DFT results

LaSc2H3At6 (Cm), with the lattice vectors of LaSc2F3At6 / rVV10 (remark: without LO-TO splitting) / maximum zone-center phonon frequency (no LO-TO splitting): 836 cm⁻¹
V2Nb2CN3 (P4mm) / r2SCAN+rVV10 / formation energy from the elements: -1.03 eV/atom
beryllium cadmium mercury sulfide (BeCdHgS3) (Cm) / PET-OMAD-S (machine-learned potential) / atomic volume: 21.1 Å^3/atom
magnesium gold boride (MgAu3B) (Amm2) / MACE-MPA-0 (machine-learned potential) / formation energy from the elements: 0.05 eV/atom
YAl (Pm-3m) / WC / DOS within ~0.4 eV of EF: 0.457 states/eV per atom
TiPtS2Se2 (P-3m1), at 4.5 gigapascals / LDA / DOS within ~0.2 eV of EF: 0.246 states/eV per atom
Mg-Y-Au-Cu compound MgYAuCu (F-43m) / LAK / formation energy from the elements: -0.46 eV/atom
MgB2C2 (Pnnm), at 20 GPa / GLLB-SC / calculated minimum vertical band gap: 2.677 eV
NaLiH4O2BrI (Pm), at 2 GPa / r²SCAN / calculated energy band gap: 4.61 eV
CsRbNa2Se2 (P4mm) / r²SCAN / calculated minimum vertical band gap: 2.663 eV
magnesium chromium oxide (MgCr2O5) (Cmcm), with the lattice vectors of MgV2O5 / r2SCAN+rVV10 / DOS within ~0.4 eV of EF: 0.304 states/eV per atom / spin polarisation of the electronic states near the Fermi level: 100 % / largest atomic spin magnetic moment: 1.691 Bohr magnetons
rubidium cadmium indium iodide (RbCdInI6) (P312) / PBEsol0+SOC / calculated energy band gap: 2.97 eV
W-Co compound W2Co (Fmmm) / LDA / formation energy from the elements: 0.05 eV/atom
Hf2Nb2N3 (Imm2) / HSE12 / calculated energy band gap: 0.00 eV
InSb2O4Br (P4/mmm) / HSE / atomic volume: 15.7 Å^3/atom
Co-Au-Cu-Sn compound CoAu2CuSn2 (Immm), -0.75% [100] uniaxial strain / AM05 (remark: not the ground state) / magnetic moment per atom: 0.14 μ_B/atom
In4AlAsP4 (R3m) / SOGGA / formation energy from the elements: -0.20 eV/atom
ScGaN2 (R-3m) / LDA / calculated minimum vertical band gap: 2.724 eV
AgPN2 (I-42d) / GGA-PBEsol (remark: without LO-TO splitting) / maximum zone-center phonon frequency (no LO-TO splitting): 1062 cm⁻¹
Sr-Sc-Ir compound SrScIr4 (F-43m) / HISS / atomic volume: 17.5 Å^3/atom
Cd2Zn6S5Se3 (P3m1) / r²SCAN (remark: without LO-TO splitting) / maximum zone-center phonon frequency (no LO-TO splitting): 339 cm⁻¹
In-Zr-Ti compound InZr2Ti (P4/mmm) / PBEsol+SOC / DOS within ~0.2 eV of EF: 0.973 states/eV per atom / average electron speed at the Fermi level: 2.816 10⁵ m/s
Rb2Mg2AsBi (P4mm) / HSE / calculated minimum vertical band gap: 1.150 eV
Ta-Al-Ru compound TaAlRu4 (F-43m) / HSE / DOS within ~0.2 eV of EF: 0.827 states/eV per atom
MgS (P42/mnm) / optB88-vdW / atomic volume: 24.4 Å^3/atom; vs experimental value: MgS (Fm-3m): volume = 17.61 Å³/atom (diffraction)
BaZnOSe (P3m1) / HSE / calculated energy band gap: 2.97 eV
Sn3GeSi6 (R3m), +3.38% shear strain between [0001] and [11-20] / HSEsol / calculated minimum vertical band gap: 0.464 eV / energy difference ΔE with respect to the unstrained lattice: 3.873 meV per atom / shear component of the stress tensor: 1.524 GPa
Al3P2As (Imm2), (001) biaxial strain, ε = -0.8% / r²SCAN (remark: without LO-TO splitting) / maximum zone-center phonon frequency (no LO-TO splitting): 442 cm⁻¹
ScGe2NbO6 (Amm2) / evGW0@r2SCAN / calculated minimum vertical band gap: 5.058 eV
rubidium iridium arsenide (RbIr2As2) (I4/mmm) / PET-OMat-S (machine-learned potential) / atomic volume: 23.5 Å^3/atom
Ti-Pd-In compound Ti6PdIn (Pm-3) / r2SCAN+SOC / DOS within ~0.2 eV of EF: 1.138 states/eV per atom
La2Ni8SiGe (Immm) / r²SCAN / length of lattice vector a: 5.192 angstrom / lattice parameter b: 7.974 angstrom / cell parameter along the c axis: 8.311 angstrom / ρ: 8.185 g/cm³ / mean nearest-neighbour (NN) spacing: 2.470 angstrom